Within r²SCAN+rVV10, monoclinic GeTeSe (10-2) (P21/m) is found to have a surface energy of 0.29 J/m2.
Within r²SCAN, ferroelectric lithium niobate is found to have a lattice thermal conductivity in its best direction at 300 K by the Boltzmann equation in r2SCAN of 5.51 W/(m K) and a share of the lattice thermal conductivity in r2SCAN at 300 K that is left in grains of 50 nm of 72.3 %.
CuV2O6 (P-1) was studied in PBEsol, where its volume equals 12.7 Å³/atom.
Within r²SCAN, trigonal Cu2Al3 (10-10) (P-3m1) is found to have a surface energy of 1.20 J/m2.
Within r²SCAN+rVV10, Cd3BeTe4 (P-43m) is found to have a largest acousto-optic figure of merit for longitudinal sound of 16.92 10⁻¹⁵ s³/kg, a largest Brillouin figure n⁷p²/ρv of 140.8 10⁻⁹ m² s/kg, a change of the mean refractive index with pressure of -1.86 10⁻³ per GPa and a largest stress-optic coefficient of 42.8 per TPa.
Within r²SCAN+rVV10, triclinic Ag3Cu3P2S8 (03-2) (P1) (remark: perhaps lowered by a distortion) is found to have a surface energy of 0.40 J/m2.
K2SiN2 (Ibam) (temperature: 300, mass of: K, mass: 7.0) was studied in Boltzmann equation in r²SCAN, with K's mass set to 7, where its share of the lattice thermal conductivity that is tunnelling between modes at 300 K by the Boltzmann equation in r2SCAN, with one element's mass changed equals 6.86 %, its share of the heat-carrying phonons' scattering that is by four-phonon collisions at 300 K by the Boltzmann equation in r2SCAN, with one element's mass changed equals 13.0 %, its free path beyond which half of the heat is carried at 300 K by the Boltzmann equation in r2SCAN, with one element's mass changed equals 13.5 nm, its lattice thermal conductivity along a at 300 K by the Boltzmann equation in r2SCAN, with one element's mass changed equals 2.50 W/(m K), its lattice thermal conductivity along b at 300 K by the Boltzmann equation in r2SCAN, with one element's mass changed equals 2.46 W/(m K) and its lattice thermal conductivity along c at 300 K by the Boltzmann equation in r2SCAN, with one element's mass changed equals 17.07 W/(m K).
Within HSE06, TlScMo2O8 (P-3m1) is found to have a calculated band gap of 4.81 eV.
Within Boltzmann equation in r²SCAN+rVV10, with Cd's mass set to 200.6, tetragonal BeCdSn2As4 (I-42m) (temperature: 300, mass of: Cd, mass: 200.6) is found to have a share of the lattice thermal conductivity that is tunnelling between modes at 300 K by the Boltzmann equation in r2SCAN, with one element's mass changed of 0.54 %, a share of the heat-carrying phonons' scattering that is by four-phonon collisions at 300 K by the Boltzmann equation in r2SCAN, with one element's mass changed of 11.2 %, a free path beyond which half of the heat is carried at 300 K by the Boltzmann equation in r2SCAN, with one element's mass changed of 192.2 nm, a lattice thermal conductivity along a at 300 K by the Boltzmann equation in r2SCAN, with one element's mass changed of 11.53 W/(m K), a lattice thermal conductivity along b at 300 K by the Boltzmann equation in r2SCAN, with one element's mass changed of 11.53 W/(m K) and a lattice thermal conductivity along c at 300 K by the Boltzmann equation in r2SCAN, with one element's mass changed of 8.66 W/(m K).
trigonal BaMgO2 (P3121) was studied in r²SCAN, where its shear modulus equals 43 GPa and its Young's modulus equals 110 GPa.
orthorhombic ditungsten carbide (W2C) (Pbcn) was studied in r²SCAN, from the Fermi surface, where its mean plasma frequency equals 4.97 eV.
Within HSE06, tetragonal CuIn3Sb2Te2 (P-4m2) is found to have a calculated band gap of 0.54 eV.
tetragonal Sr2CoOsO6 was studied in r²SCAN, from the optical spectrum, where its plasma energy of the free electrons equals 1.60 eV.
Within HSE06, tetragonal Cd3BeS4 (I-42m) is found to have a calculated band gap of 2.71 eV.
When IrSbS (Pca21) is measured, the volume is 18.23 Å³/atom (diffraction). tolovkite (IrSbS) (P213) was studied in r²SCAN+rVV10, where its volume equals 18.5 Å³/atom.
When MgTiO3 (R-3) is measured, the thermal conductivity is 7.53 W/(m K) (commercial dielectric ceramic grade). LiNbO3-type magnesium titanate (R3c) was studied in Boltzmann equation in r²SCAN, where its share of the lattice thermal conductivity that is tunnelling between modes at 300 K by the Boltzmann equation in r2SCAN equals 4.00 %, its ratio of the best direction's lattice thermal conductivity to the worst's at 300 K by the Boltzmann equation in r2SCAN equals 1.03, its lattice thermal conductivity in its worst direction at 300 K by the Boltzmann equation in r2SCAN equals 12.26 W/(m K), its mean width of the phonons, as a share of their frequency, at 300 K by the Boltzmann equation in r2SCAN equals 1.30 % and its mean lattice thermal conductivity in r2SCAN at 300 K equals 12.49 W/(m K).
Within r²SCAN+U, MnSi2O6 (P42/mnm) is found to have a volume of 8.3 Å³/atom.
Measurements on FeTiO3 (ilmenite, R-3) find a formation enthalpy of -1232 kJ/mol (298 K). Within r²SCAN+U, triclinic iron(II) titanate (FeTiO3) (P-1) is found to have an energy of formation of -2.59 eV/atom.
Within HSE06, ZrAuIn (F-43m) is found to have a calculated least direct gap of 0.89 eV, a density of 9.94 g/cm³ and an energy above competing phases of -63 meV/atom.
tetragonal ordered Cd0.5Zn0.5Te (I-42d) was studied in the Wannier-Mott model (on r²SCAN's masses and permittivity), where its binding energy of the exciton by the Wannier-Mott model equals 0.017 eV and its radius of the exciton by the Wannier-Mott model equals 56.5 Å.
Within MPB, on r²SCAN, gamma-Ag2WO4 (Fd-3m) (gap: own) is found to have a shortest wavelength at which a waveguide's dispersion is anomalous of 748 nm.
monoclinic Sr3Ga2As4 (C2/c) (carriers: electrons) was studied in PBEsol, with HSE06's band energies, where its size of the Seebeck coefficient with 10¹⁸ electrons per cm³, by that model equals 390 μV/K and its electrons' density-of-states mass on HSE06's bands equals 0.60 mₑ.
Within Boltzmann equation in r²SCAN, monoclinic HfVO4 (C2/m) (remark: without scattering by spins) is found to have a ratio of the best direction's lattice thermal conductivity to the worst's at 300 K by the Boltzmann equation in r2SCAN of 1.74, a lattice thermal conductivity in its worst direction at 300 K by the Boltzmann equation in r2SCAN of 4.88 W/(m K) and a mean lattice thermal conductivity in r2SCAN at 300 K of 6.64 W/(m K).
rhombohedral LaBiO3 (R3c) was studied in r²SCAN, where its lattice thermal conductivity along a at 300 K by the Boltzmann equation in r2SCAN equals 2.70 W/(m K), its lattice thermal conductivity along b at 300 K by the Boltzmann equation in r2SCAN equals 2.70 W/(m K), its lattice thermal conductivity along c at 300 K by the Boltzmann equation in r2SCAN equals 2.36 W/(m K), its free path beyond which half of the heat is carried at 300 K by the Boltzmann equation in r2SCAN equals 17.2 nm, its mean lattice thermal conductivity with one isotope of each element at 300 K by the Boltzmann equation in r2SCAN equals 2.59 W/(m K) and its share of the heat-carrying phonons' scattering that is by four-phonon collisions at 300 K by the Boltzmann equation in r2SCAN equals 9.5 %.
Within r²SCAN, tetragonal ZrIn (110) (P4/mmm) is found to have a work function of 3.93 eV.
Within r²SCAN, orthorhombic IrCuB (Fdd2) is found to have a bulk modulus of 202 GPa.
Within r²SCAN, hexagonal Y5Pb3 (10-12) (P63/mcm) is found to have a surface energy of 1.02 J/m2.
hexagonal ScHf3Zr2 (30-31) (P-62m) was studied in r²SCAN, where its work function equals 3.32 eV.
Li2LaAu (Pmmn) was studied in r²SCAN, where its energy of formation equals -0.44 eV/atom.
Within r²SCAN, harmonic, tetragonal Ag2MgSiTe4 (I-42m) is found to have a lowest optical phonon at Γ (negative if imaginary) by r2SCAN of 34 cm⁻¹, a highest phonon at Γ without the LO shift by r2SCAN of 350 cm⁻¹, a lowest phonon among the waves that double the cell (negative if imaginary) by r2SCAN of 23 cm⁻¹, a most imaginary phonon (negative, or 0 if there is none) by r2SCAN of 0 cm⁻¹, a top of the phonon spectrum by r2SCAN of 362 cm⁻¹ and a mean phonon frequency by r2SCAN of 136 cm⁻¹.
Within an independent-particle absorption spectrum (r²SCAN, shifted to HSE06's gap), triclinic barium hexatitanate (BaTi6O13) (P-1) (gap: HSE06, wavelength: 589, thickness: 500) is found to have a calculated height of the onset of absorption above the band gap of 0.12 eV, a refractive index at 589 nm of 2.34 and a birefringence at 589 nm of 0.061.
Within r²SCAN+rVV10, the (201) surface of Sr(SH)I (Pnma) is found to have a surface energy of 0.38 J/m2.